Computed values

## Nb₁₂TiSe₂₅ (space group Pm)
r2SCAN+rVV10 results
remark: the magnetic order is undecided
largest site-resolved magnetic moment: 0.68 μ_B
magnetization: 0.09 T
absolute DOS spin polarization at E_F: 33 %
magnetic energy difference ΔE = E_other − E_FM (lowest-energy other order): -1 meV per magnetic atom

## magnesium telluromolybdate (space group P2₁2₁2), neutral tellurium vacancy, in the tellurium-rich limit
r2SCAN+rVV10 results
defect formation enthalpy ΔH_f: 6.7 eV

## Sn2GeS3 (space group Pnma)
HSEsol results
net magnetic moment μ: 0.0 Bohr magnetons per atom

## Fe₄Lu₃TbSi₈ (space group Pmm2)
r²SCAN results
remark: 4f moments left out
largest site-resolved magnetic moment: 2.57 μ_B
magnetization: 0.00 T
absolute DOS spin polarization at E_F: 1 %
magnetic energy difference ΔE = E_other − E_FM (lowest-energy other order): -8 meV per magnetic atom

## Cu₃Se (space group I4̄3d)
r²SCAN results
net magnetic moment μ: 0.0 Bohr magnetons per atom

## BiAl₂Sb (space group I4̄2d)
r2SCAN+rVV10 results
B_0: 52 GPa

## PtHo₂(0 0 1) slab (space group Pnma)
RPBE results
DFT (RPBE) adsorption energy for N*: -2.07 eV
N₂ adsorption energy using the revised PBE functional of Hammer, Hansen and Nørskov: -1.36 eV
energy of adsorption of N minus that of N₂ using the Hammer–Hansen–Nørskov revised PBE (RPBE) functional: -0.72 eV

## MoHg₂Mg₈CuTe₁₂ (space group P1)
r2SCAN+rVV10 results
formation energy: -0.6 eV per atom

## Ca4Al6O12(O2) (space group R3m), (01-12) surface
r²SCAN results
specific surface energy: 1.4 J/m2

## FeSc₃C₄ (space group Immm)
r²SCAN results
theoretical density: 4.42 g/cm³
energy above the lowest-energy combination of other phases: -17 meV/atom
cohesion energy: 6.40 eV per atom
total DOS at the Fermi energy: 0.25 per eV per atom

## Sn₇MoMg₈Sb₁₅Te (space group P1)
r2SCAN+rVV10 results
shear modulus: 15 GPa
Young's modulus (Y): 40 GPa

## Zn₇Ru₈NiSb₈(1 1 0) slab (space group Fm3̄m), NM calculation
r2SCAN+rVV10 results
specific surface energy: 1.6 J/m2

## AgCa (space group Cmcm)
r²SCAN results
formation energy: -0.3 eV per atom
experimental value: formation enthalpy = -56 kJ/mol (by solution calorimetry)

## TaMgSr₂O₅F(0 0 1) slab (space group Cm)
r²SCAN results
specific surface energy: 1.1 J/m2

## Cr₆FeMn₅N₁₂ (space group Cmmm), neutral nitrogen vacancy
r²SCAN results
change in net spin moment caused by a single vacancy: 0.47 μ_B

## A-type neodymium(III) oxide, fluorine in an interstitial position
the study of a defect (r2SCAN, against HSE06's band edges) results
E_form (mid-gap Fermi level, growth conditions favoring the defect): 0.48 eV
interstitial incorporation energy of fluorine from its elemental phase, with the Fermi level at the centre of the band gap: -3.32 eV

## Sc₄Au₃AgO₈ (space group R3̄m)
the study of doping limits (r2SCAN, against HSE06's band edges) results
n-type doping limit below the CBM: 1.89 eV
p-type pinning level E_pin − E_VBM: -1.31 eV

## Pt₆Er₉Nd₅ (space group Cm)
r²SCAN results
remark: 4f moments left out
largest site-resolved magnetic moment: 0.14 μ_B
magnetization: 0.10 T
absolute DOS spin polarization at E_F: 18 %
magnetic energy difference ΔE = E_other − E_FM (lowest-energy other order): 11 meV per magnetic atom

## half-Heusler PtHfGe, hydrogen in an interstitial position
r²SCAN results
remark: in a cell of 12 atoms
V(host + one H atom) − V(host): 1.9 Å^3

## In₂Zn₁₂Mg₁₂Te₁₃Se₁₃ (space group R3)
HSEsol results
formation energy: -0.9 eV per atom

## pentavanadium octasulfide(2 0 1̄) slab (space group C2/m)
r²SCAN results
vacuum work function: 5.5 eV

## ordered Ga₀.₅Al₁.₅O₃ (space group Ia3̄)
r2SCANh results
computed energy gap: 6.1 eV
experimental value: Ga0.5Al1.5O3 (alloy, R-3c): band gap = 7.88 eV (film, XPS energy-loss onset)

## SrTe₂O₇ (space group P3₁)
r²SCAN results
net magnetic moment μ: 0.0 Bohr magnetons per atom

## VCs₃Te₄ (space group Pnma)
GGA-PBEsol results
formation energy: -0.8 eV per atom